DFT results

C30H32N2O2 (P-1, no. 2) (pressure: 4 GPa) was studied in rVV10 (remark: doubtful: the cell isn't fully relaxed), where its calculated band gap equals 0.59 eV.
Within r2SCAN+D3(BJ), arsenious sulfide (As2S3) (P2_1/m, no. 11) (remark: doubtful) is found to have an onset of strong absorption (10 per μm) of 1.309 eV, a refractive index at 589 nm of 4.115 and an extinction coefficient at 589 nm of 2.489. In the lab, As2S3 (amorphous) shows a refractive index of 2.4 (at 2000 nm).
Nb2Sn (I4/mmm, no. 139) was studied in hybrid DFT (HSE06) (remark: doubtful: it includes the strain energy of another functional's geometry), where its formation energy equals -0.25 eV per atom.
Within MS-B86bl, RuCo2Ni2Si10 (R3m, no. 160) (pressure: 3 GPa) is found to have a calculated band gap of 0.00 eV.
argon (Ar) (Fm-3m, no. 225) (pressure: 2 GPa) was studied in DD-RSH-CAM, where its calculated band gap equals 14.54 eV. When Ar (solid, Fm-3m) at ambient pressure is measured, the band gap is 13.85 eV (exciton series limit, solidified gas, electron energy loss).
Al2TeS4 (C2/m, no. 12) (+1.5% shear, axes [010] and [100]) was studied in GLLB-SC, where its hole mass (harmonic mean over directions) equals 1.128 m_e.
Within DFT (PBEsol), Au2InGaTe4 (I-42m, no. 121) is found to have a formation energy of -0.17 eV per atom.
Within DFT (r2SCAN), PuPd (Pnma) is found to have a volume of 23.1 Å³ per atom. As measured, it has a volume of 23.62 Å³/atom (diffraction).